Computed values

Task: estimate the GGA-PBEsol result for HfSiO$_{4}$ in P2.
Answer: mean atomic volume 16.7 Å³/atom
Experimentally, HfSiO4 (I41/amd) has a volume of 10.73 Å³/atom (diffraction).

Task: estimate the RPBE result for ordered CdS$_{0.25}$Se$_{0.75}$ in Cm (uniaxial strain ∥ [010]: +2%).
Answer: mean atomic volume 29.7 Å³/atom

Q: What does rev-vdW-DF2 give for MoVP$_{2}$F$_{2}$ in P$\bar{6}$m2?
A: The mean atomic volume is 14.1 Å³/atom.

Q: What does GGA-PBE give for SnGe5Si2 in Cm?
A: The mean atomic volume is 24.2 Å³/atom.

Task: estimate the GGA-PBEsol result for monoclinic InGaAl4N6 in Cm, no. 8 (ε_biax = +0.8% in the (100) plane).
Answer: mean atomic volume 11.5 Å³/atom

Task: estimate the AM05 result for TiTaN$_{2}$ in P4/mmm ((001)-plane biaxial strain: +1%).
Answer: mean atomic volume 10.1 Å³/atom

Task: estimate the Stillinger-Weber (force field) result for Cd$_{3}$Zn$_{2}$S$_{3}$Se$_{2}$ in Cm.
Answer: mean atomic volume 23.8 Å³/atom

Q: What does GGA-PBE give for Ho$_{2}$Co$_{2}$Ag in P4/mbm?
A: The mean atomic volume is 18.8 Å³/atom.

Task: estimate the r²SCAN result for Cd$_{2}$HgSSe$_{2}$ in I$\bar{4}$m2.
Answer: mean atomic volume 27.9 Å³/atom

Task: estimate the SevenNet-0 (machine-learned potential) result for CsW2O6 in Fd-3m (+2% biaxial strain in the (001) plane).
Answer: mean atomic volume 16.5 Å³/atom

Q: What does GGA-PBEsol give for TiVGe2 in Cmmm?
A: The mean atomic volume is 14.8 Å³/atom.

Task: estimate the RPBE result for hcp Ag.
Answer: mean atomic volume 18.7 Å³/atom
Experimentally, it has a volume of 17.81 Å³/atom (diffraction).